DFT results

| crystal | symmetry | system | measured | theory | remark | result |
|---|---|---|---|---|---|---|
| ordered Hf0.25Ti0.75O2 | Cmmm, #65 | +1.5% biaxial strain in the (010) plane | - | PET-OMat-S (machine-learned potential) | - | strain energy Es 8.764 meV per atom; average of the two in-plane principal stresses (tension taken as positive) 8.088 GPa |
| Mn-Fe-Co compound MnFe2Co2 | Fmmm, #69 | - | - | PBEsol | - | d_max from Fe to its first coordination shell 2.423 angstrom |
| Pb2GaSbO6 | P4/mmm, #123 | +2% biaxial strain in the (100) plane, other dimensions held | - | PBE | - | average nearest-neighbor distance ⟨dNN⟩ 2.152 angstrom; shortest Ga–neighbor distance in the first coordination shell 2.001 angstrom; d_max from Ga to its first coordination shell 2.143 angstrom |
| Ta-Ti-Re compound TaTiRe2 | P2/m, #10 | -1.5% biaxial strain in the (001) plane, other dimensions held | - | PET-OMAD-S (machine-learned potential) | - | strain energy Es 12.39 meV per atom; average of the two in-plane principal stresses (tension taken as positive) -8.925 GPa |
| YBaCuFeO5 | P4mm, #99 | +3% uniaxial strain along [001] | - | LDA | - | spin polarisation near the Fermi level -25.37 %; maximum atom-resolved spin moment 3.233 μ_B; strain energy Es 2.968 meV per atom; uniaxial stress σ (positive in tension) 2.838 GPa |
| indium aluminum gallium oxide In2AlGaO6 | R3, #146 | +0.75% shear strain between [1-100] and [0001] | - | LDA | doubtful | hole eff. mass (directional harmonic avg.) 1.701 m₀ |
| Ir-Cu compound Ir2Cu | P4/mmm, #123 | - | - | PET-OMat-S (machine-learned potential) | without LO-TO splitting | highest phonon wavenumber at q = 0 (without LO–TO splitting) 294 cm-1 |
| gadolinium nickel silicide GdNiSi3 | P2/m, #10 | - | - | PBE+U | - | net magnetic moment μ 0.00 μB per atom |
| tin(IV) oxide | P3_221, #154 | at 4 GPa | SnO2 (P42/mnm) at ambient pressure: volume = 11.91 Å³/atom (diffraction) | r2SCAN | - | average volume per atom 13.9 Å³ per atom |
| aluminum scandium tantalum oxide AlScTa2O8 | P2, #3 | +3% uniaxial strain along [001] | - | GLLB-SC | - | electron effective mass 1.58 m₀ |
| ordered W0.5Mo0.5Se2 | Pmmn, #59 | -4.5% uniaxial strain along [001] | - | r2SCAN+D3(BJ)-ATM | - | lowest zone-center optical phonon frequency (negative if imaginary) 21.07 cm-1 |
| Li-Ni-In compound Li2NiIn | F-43m, #216 | - | - | PBEsol | - | near-Fermi-level density of states (DOS, window half-width ≈ 0.2 eV) 0.460 states/eV per atom; mean magnitude of the group velocity on the Fermi surface 6.853 10⁵ m/s |
| ordered AlAs0.5Sb0.5 | P4/mmm, #123 | - | - | PET-MAD-S 1.6 (machine-learned potential) | - | lowest zone-center optical phonon frequency (negative if imaginary) -88.20 cm-1 |
| vanadium iron zinc oxide V5Fe4Zn3O16 | P-4m2, #115 | - | - | r2SCAN | - | net magnetic moment μ 1.03 μB per atom |
| antifluorite dimagnesium plumbide | - | +1% uniaxial strain along [110] | - | PBEsol | without LO-TO splitting | highest phonon wavenumber at q = 0 (without LO–TO splitting) 206 cm-1 |
| HfSnSe4 | P4/mmm | at 4 GPa | - | r2SCAN | - | average volume per atom 23.4 Å³ per atom |